Computed values

Task: estimate the DFT-r2SCAN result for Cs2CuO2 (Ibam).
Answer: mean atomic volume 23.2 A^3/atom
In experiments on Cs2CuO2 (I4/mmm), the volume is 23.03 Å³/atom (diffraction).

Task: estimate the DFT-r2SCAN result for orthorhombic Be6Cr6Hf (Immm, orthorhombic) (spin-paired calculation).
Answer: mean atomic volume 10.6 A^3/atom

Q: What does DFT-r2SCAN give for orthorhombic MnMo2B4 (Immm, orthorhombic)?
A: The mean atomic volume is 9.4 A^3/atom.

Task: estimate the DFT-r2SCAN result for monoclinic CoBeNa2O4 (Pc, monoclinic).
Answer: mean atomic volume 11.6 A^3/atom